{"formula": "rhombohedral Sc2GeI2", "sg": "R-3m", "xc": "r2SCAN+rVV10", "mean atomic volume [Å3/atom]": 28.2}
{"formula": "KAgZnTe2", "sg": "I-4m2", "xc": "HSE06", "mean atomic volume [Å3/atom]": 29.9}
{"formula": "orthorhombic Co3Tb2Ge5", "sg": "Ibam", "case": "nonmagnetic calculation", "xc": "r2SCAN", "mean atomic volume [Å3/atom]": 16.0}
{"formula": "rhombohedral Nb2Ca3O8", "sg": "R-3m", "xc": "r2SCANh", "mean atomic volume [Å3/atom]": 14.3}
{"formula": "Fe2Al3Si", "sg": "Fd-3m", "xc": "r2SCAN", "mean atomic volume [Å3/atom]": 12.9}
{"formula": "trigonal ordered CdTe0.2Se0.8", "sg": "P3m1", "xc": "r2SCAN+rVV10", "mean atomic volume [Å3/atom]": 29.6}
{"formula": "orthorhombic IrScSi2", "sg": "Pnma", "xc": "r2SCAN", "mean atomic volume [Å3/atom]": 15.2}
{"formula": "orthorhombic FeCuO3", "sg": "Pnma", "xc": "r2SCAN+U", "mean atomic volume [Å3/atom]": 11.4}
{"formula": "rhombohedral InGeSe", "sg": "R-3m", "xc": "HSE06", "mean atomic volume [Å3/atom]": 29.2}
{"formula": "hexagonal Fe6MgGe6", "sg": "P6/mmm", "xc": "r2SCAN", "mean atomic volume [Å3/atom]": 13.8, "measured": "volume 13.76 Å³/atom (diffraction)"}
{"formula": "cubic Bi2Rh3S2", "sg": "I213", "xc": "r2SCAN", "mean atomic volume [Å3/atom]": 20.1}
{"formula": "K4CdO3", "sg": "Cc", "xc": "r2SCAN", "mean atomic volume [Å3/atom]": 22.0}
{"formula": "cubic Ta7AlN8", "sg": "Fm-3m", "xc": "r2SCAN", "mean atomic volume [Å3/atom]": 10.4}
{"formula": "monoclinic VLiP2O7", "sg": "P21", "xc": "r2SCAN+rVV10", "mean atomic volume [Å3/atom]": 11.6}
{"formula": "Lu3Te4", "sg": "Cmmm", "xc": "r2SCAN", "mean atomic volume [Å3/atom]": 31.0}
{"formula": "CdAlSbSe", "sg": "R3m", "xc": "HSE06", "mean atomic volume [Å3/atom]": 29.1}
{"formula": "tetragonal CdRb2SiSe4", "sg": "I-42m", "xc": "r2SCAN+rVV10", "mean atomic volume [Å3/atom]": 28.6}
{"formula": "tetragonal Bi2Pb2Ba", "sg": "I4/mmm", "xc": "r2SCAN+rVV10", "mean atomic volume [Å3/atom]": 36.4}
{"formula": "trigonal Co4Fe3Ge2", "sg": "P-3m1", "xc": "r2SCAN", "mean atomic volume [Å3/atom]": 11.6}
{"formula": "orthorhombic IrGd", "sg": "Cmcm", "xc": "r2SCAN", "mean atomic volume [Å3/atom]": 21.9}
{"formula": "trigonal Al2CS", "sg": "P-3m1", "xc": "r2SCAN+rVV10", "mean atomic volume [Å3/atom]": 15.4}
{"formula": "rhombohedral Pt3S2", "sg": "R32", "xc": "r2SCAN", "mean atomic volume [Å3/atom]": 17.1}
{"formula": "tetragonal Cu4ZrSi2", "sg": "P42/mnm", "xc": "revTPSS", "mean atomic volume [Å3/atom]": 13.2}
{"formula": "cubic Ga3Fe2Si", "sg": "Fd-3m", "xc": "r2SCAN", "mean atomic volume [Å3/atom]": 13.1}